DFT results

[vdW-DF-C09] Mg2Ni (space group Fm-3m): density of states within about 0.2 eV of the Fermi level = 0.400 states/eV per atom, mean Fermi velocity = 7.636 10⁵ m/s
[PET-OMat-S (machine-learned potential)] PdCoLaSi2 (space group I-4m2): volume = 17.4 Å³/atom
[r²SCAN] Zn5Pt5CdCa (space group P3m1), on the lattice of CaCdNi5Zn5: density of states within about 0.4 eV of the Fermi level = 0.356 states/eV per atom
[SevenNet-l3i5 (machine-learned potential)] Ge3Si11 (space group R3m): lowest optical phonon at the zone centre (negative if imaginary) = 49.13 cm⁻¹
[LDA] tungsten disilicide (space group Fm-3m) (remark: doubtful: it includes the strain energy of another functional's geometry): energy relative to the MoSi2 type structure = 903.7 meV/atom
[EAM (force field)] alpha-cobalt (space group P63/mmc): shear modulus (Hill average) = 66.66 GPa, Young's modulus (Hill average) = 178.9 GPa, elastic constant C11 = 264.8 GPa, elastic constant C12 = 158.8 GPa, elastic constant C13 = 124.0 GPa, elastic constant C33 = 362.2 GPa; vs experimental value: shear modulus = 76.3 GPa, Young's modulus = 206 GPa (hcp), C11 = 307.1 GPa (hcp, single crystal, 298 K, adiabatic), C12 = 166.2 GPa (hcp, single crystal, 73 K), C13 = 103 GPa (hexagonal, single crystal, 298 K, adiabatic), C33 = 358.1 GPa (single crystal, 300 K)
[GGA-PBEsol] Cd3S2Se (space group P3m1) (remark: without LO-TO splitting): top optical phonon = 291 cm-1
[GGA-PBE] AuBe5-type Ni5Zr, -2.4% biaxial strain in the (111) plane: volume = 12.2 Å³/atom
[GGA-PBEsol] Ni2Pt3Co (space group P2/m): energy of formation = -0.09 eV/atom
[rev-vdW-DF2] WO2 (space group R3m): density = 10.33 g/cm³, mean distance to the nearest neighbour = 2.051 Å, lattice constant a = 2.832 Å, lattice constant c = 14.99 Å, mean distance from the O site to its 3 nearest neighbours = 2.051 Å; vs experimental value: WO2 (P21/c): density = 11.05 g/cm³
[MACE-MPA-0 (machine-learned potential)] VTiO4 (space group P-421m), +3% biaxial strain in the (100) plane: volume = 10.8 Å³/atom
[PET-MAD-S 1.6+D3(BJ) (machine-learned potential)] ordered In0.4Ga0.6P (space group C2): elastic Debye temperature = 362.4 K
[PET-OMat-S (machine-learned potential)] GaIn3SbAs3 (space group Pm), -2.25% biaxial strain in the (001) plane, other dimensions held: energy relative to the unstrained cell = 10.78 meV/atom, mean in-plane stress, positive in tension = -2.687 GPa
[PET-MAD-S 1.6 (machine-learned potential)] Pb2Au4P3Sb (space group Cm), -1% uniaxial strain along [100]: energy relative to the unstrained cell = 0.779 meV/atom, uniaxial stress, positive in tension = -1.085 GPa
[GGA-PBE] tetragonal tin monophosphide, -1% biaxial strain in the (001) plane: strain normal to the (001) plane = 0.905 %
[GGA-PBE] Dy5Ni2Bi (space group I4/mcm): energy of formation = -0.47 eV/atom
[PBEsol+D3(BJ)] lithium nitrate (space group R-3c): calculated band gap = 3.06 eV
[PBE+D3(BJ)] AlOCl (space group Pmmn), +1% uniaxial strain along [100]: longest distance from O to its first shell of neighbours = 2.007 Å, mean transverse strain = -0.243 %
[GLLB-SC] Pb6SSe2Te3 (space group P3m1): mean electron mass = 0.38 m_e
[GGA-PBE] As4Se4BrClI2, sheet, +2.25% uniaxial strain along a shortest lattice vector, other dimensions held (remark: doubtful: the k-points may have missed a band edge, or a crossing of bands): calculated band gap = 1.22 eV
[GGA-PBE] ordered Hf0.5Ti0.5I4 (space group C2): hole mass (harmonic mean over directions) = 0.633 m_e
[revPBE] Ru2SbS (space group Pmm2): calculated band gap = 0.00 eV
[AM05] antifluorite copper(I) telluride: volume = 19.0 Å³/atom
[GGA-PBEsol] ordered Ca0.5Sr0.5O2 (space group I422), +1.5% uniaxial strain along [001]: lattice constant a = 4.841 Å, lattice constant c = 6.401 Å, density = 4.243 g/cm³, mean distance to the nearest neighbour = 1.837 Å, shortest distance from O to its first shell of neighbours = 1.488 Å, longest distance from O to its first shell of neighbours = 1.488 Å
[r²SCAN] ordered MnSe0.75Te0.25 (space group Pmm2), -3.6% uniaxial strain along [100]: calculated band gap = 0.44 eV
[AM05] FeRuBi2O6 (space group C2/m), at 1.5 GPa: calculated band gap = 0.00 eV
[r2SCAN+D3(BJ)] zinc-blende aluminum phosphide (space group F-43m), -4.5% uniaxial strain along [110], other dimensions held (remark: without LO-TO splitting): top optical phonon = 473 cm-1; vs experimental value: unstrained AlP (zincblende, F-43m): zone-centre TO phonon = 54.62 meV (300 K)
[EAM (force field)] Al5Cu3Pt2 (space group P4/mmm), -0.75% biaxial strain in the (001) plane (remark: doubtful: it relaxed to a cell whose proportions differ from the given one's by over 8%): volume = 14.9 Å³/atom
[GGA-PBEsol] AlGaCu2Se4 (space group I-4): volume = 21.4 Å³/atom
[GGA-PBEsol] B4 magnesium oxide, -1.5% biaxial strain in the (11-20) plane (remark: without LO-TO splitting): top optical phonon = 544 cm-1; vs experimental value: unstrained MgO (rocksalt, Fm-3m): highest zone-centre phonon = 396.5 cm⁻¹ (single crystal, 295 K, infrared reflectance)
[PBE+D3(BJ)] Ta2LiO5 (space group Pmmn): volume = 12.2 Å³/atom
[r²SCAN] iron monophosphide (space group P63/mmc): density of states within about 0.2 eV of the Fermi level = 0.808 states/eV per atom, mean Fermi velocity = 3.437 10⁵ m/s